First-principles data

- gallia (Ga2O3) [R-3, #148], at 3 GPa: LDA average volume per atom 9.9 Å^3/atom; vs experimental value: Ga2O3 (C2/m) at ambient pressure: volume = 10.44 Å³/atom (273 K, diffraction)
- beta-aluminium titanate [Cmcm, #63], -1% axial strain in the [001] direction: PET-OMAD-S+D3(BJ) (machine-learned potential) average volume per atom 10.0 Å^3/atom
- LiLa2AuO2Te2 [P-4m2]: HISS lowest optical phonon frequency at Γ (imaginary shown as negative) 36.07 cm-1
- GaRb2H5 [I4mm, #107]: r²SCAN formation energy per atom -0.20 eV atom⁻¹
- ordered Sr0.5Ca0.5YAu2Zn2 [C2/m, #12]: r²SCAN shortest center-to-vertex distance in the Zn coordination polyhedron 2.591 Å, longest Zn–neighbour distance in the first coordination sphere 2.621 Å
- Zn3BeO4 [I-42m, #121], at 7.5 GPa: SevenNet-0 (machine-learned potential) average volume per atom 10.3 Å^3/atom
- TaTi2Ge2Si4 [C222, #21]: HSEsol DOS near E_F (about ±0.2 eV) 0.230 states/eV per atom
- BaBiO2Cl [I4mm]: r²SCAN theoretical density 6.306 g/cm³, average nearest-neighbour interatomic distance 2.514 Å, unit-cell parameter a 4.029 Å, c-axis length 13.43 Å, mean distance d_avg of the 20 nearest atoms from the Cl site 3.784 Å
- MgSbSeSI [C2/m, #12]: AK13 CBM effective mass 0.56 m₀
- CuCd5 [Pmmm, #47]: PBEsol average volume per atom 19.0 Å^3/atom
- h-BN-type zinc(II) oxide: QSGW computed bandgap energy 4.06 eV; vs experimental value: ZnO (hexagonal): band gap = 3.3 eV (298 K, direct, approximate)
- InGaNAs [Pmn21, #31]: OFR2 average volume per atom 18.6 Å^3/atom
- Ga3B2P3Sb2 [R3m, #160], +0.5% equibiaxial strain in (0001): HSE06 DOS near E_F (about ±0.2 eV) 0.072 states/eV per atom, strain energy per atom 0.591 meV/atom, direction-averaged in-plane stress σ_ip (positive for tension) 0.946 GPa
- Ag2Y2Te [P-6m2, #187]: MN15-L DOS near E_F (about ±0.2 eV) 0.948 states/eV per atom
- InSc3Ag2 [P4/mmm]: PBEsol DOS near E_F (about ±0.2 eV) 0.873 states/eV per atom, VRH shear modulus G 34.54 GPa, E_Hill 91.35 GPa, second-order elastic constant C11 109.9 GPa, second-order elastic constant C12 70.36 GPa, second-order elastic constant C13 76.62 GPa
- half-Heusler MgNaP [F-43m, #216]: r²SCAN average volume per atom 21.0 Å^3/atom